We ran DFT (PBEsol) on 2H-BaMnO3 (space group P63/mmc) (under biaxial strain of +1% in the (10-10) plane) (remark: not the ground state) and found that its average volume per atom is 13.7 Å³ per atom. Measurements on unstrained BaMnO3 (P63/mmc) find a volume of 13.54 Å³/atom (diffraction).
We ran DFT (PBEsol) on Sn3S2Se (space group P-3m1) and found that its ρ_calc is 5.631 g/cm³, its ⟨dNN⟩ is 2.892 angstrom, its unit-cell edge length a is 4.112 angstrom, its lattice parameter c is 10.05 angstrom and its Sn-site bond length averaged over the 6 nearest neighbours is 2.906 angstrom.
When In3P2As (space group Imm2) is calculated with DFT (PBE), the average volume per atom is 27.7 Å³ per atom.
When the nickel oxide NiO (space group R-3m) is calculated with MS2, the magnetic moment per atom is 0.00 Bohr magnetons per atom.
When the lithium copper hydride LiCuH2 (space group P4/mmm) is calculated with PET-MAD-S 1.6 (machine-learned potential), the bulk modulus K is 81 GPa.
We ran DFT (PBEsol) on In2GaAsSb2 (space group Pmn21) (under uniaxial strain of +1.2% in the [100] direction) and found that its average volume per atom is 30.5 Å³ per atom.
When intermetallic Na2MgCd (space group P63/mmc) is calculated with vdW-DF-cx, the electronic density of states near the Fermi level (within about 0.2 eV) is 0.503 states/eV per atom.
When the indium gallium aluminum oxide InGaAl2O6 (space group R3) (under biaxial strain of -3% in the (10-10) plane) is calculated with PBE0@PBE, the calculated band gap Eg is 5.50 eV.
When the thallium tantalum sulfide TlTaS3 (space group Pnma) is calculated with PET-OMat-S (machine-learned potential), the average volume per atom is 24.6 Å³ per atom. Experimentally, it has a volume of 22.97 Å³/atom (diffraction).
When the bismuth iron aluminum oxide BiFe2AlO6 (space group R3) is calculated with DFT (PBE), the hole effective mass (harmonic mean over directions) is 1.528 m₀ and the maximum local spin moment is 3.530 μ_B.
When InCu7O4 (space group C2/m) is calculated with DFT (PBEsol) (remark: doubtful: the gap is so narrow that the bands may be inverted), the hole effective mass (harmonic mean over directions) is 1.388 m₀.
When HfZrS4 (space group Cmmm) (at 4 GPa) is calculated with DFT (PBE), the calculated band gap Eg is 0.24 eV.
When Cd2Zn3S3Te2 (space group R3m) (under biaxial strain of -0.5% in the (11-20) plane) is calculated with DFT (PBEsol), the lattice parameter c is 50.83 angstrom, the ρ_calc is 5.203 g/cm³, the ⟨dNN⟩ is 2.430 angstrom, the d_min(Cd–first shell) is 2.489 angstrom, the longest Cd–neighbour distance in the first coordination sphere is 2.784 angstrom and the strain component in the direction normal to (11-20) is 0.538 %.
We ran SevenNet-0 (machine-learned potential) on Sn3STe2 (space group P-3m1) (under uniaxial strain of -1% in the [0001] direction) and found that its minimum optical phonon frequency ω_min at the Γ point (imaginary modes negative) is -55.90 cm⁻¹.
When Sc2AgGeN4 (space group P-6m2) is calculated with DFT (r2SCAN) (remark: doubtful: it includes the strain energy of another functional's geometry), the enthalpy of formation is -0.67 eV/atom.
We ran DFT-LDA on Ba4HfSnZr2O12 (space group P4/mmm) (remark: doubtful) and found that its hole effective mass (harmonic mean over directions) is 1.192 m₀.
When PbSiAs2 (space group R3m) (at 4.5 GPa) is calculated with r²SCAN+D3(BJ), the unit-cell edge length a is 3.757 angstrom, the lattice parameter c is 25.00 angstrom, the ρ_calc is 6.278 g/cm³, the ⟨dNN⟩ is 2.406 angstrom, the d_min(As–first shell) is 2.271 angstrom and the longest As–neighbour distance in the first coordination sphere is 2.395 angstrom.
We ran DFT-LDA on the tungsten oxide WO3 (space group P-421m) and found that its calculated min. direct gap is 0.899 eV. In the lab, WO3 (P21/c) shows a smallest direct gap of 3.5 eV (direct optical gap, photoelectrochemical).
We ran DFT (PBE) on Fe2AsO5 (space group I41/amd) (with the lattice vectors of Fe2PO5) (remark: doubtful) and found that its electronic density of states near the Fermi level (within about 0.4 eV) is 0.246 states/eV per atom.
We ran PBE+U on Ca2Cr2SiO7 (space group P-421m) and found that its enthalpy of formation is -2.75 eV/atom.
We ran DFT (PBE) on WC-type TaAs (under biaxial strain of +1.5% in the (0001) plane) and found that its strain component in the direction normal to (0001) is -1.167 %.
When intermetallic Cu3Al5 (space group Pmm2) (under uniaxial strain of -0.75% in the [001] direction) is calculated with DFT (PBE), the electronic density of states near the Fermi level (within about 0.2 eV) is 0.335 states/eV per atom and the stress along the uniaxial loading direction (positive for tension) is -0.388 GPa.
We ran DFT (PBE) on a 2D slab of zirconium tin sulfide ZrSn2S6 (with the lattice vectors of TiSn2S6) and found that its CBM depth below vacuum is 5.61 eV.
When the indium gallium nitride In3GaN4 (space group Cc) is calculated with DFT (PBEsol) (remark: doubtful: it relaxed to a cell whose proportions differ from the given one's by over 8%), the average volume per atom is 14.4 Å³ per atom.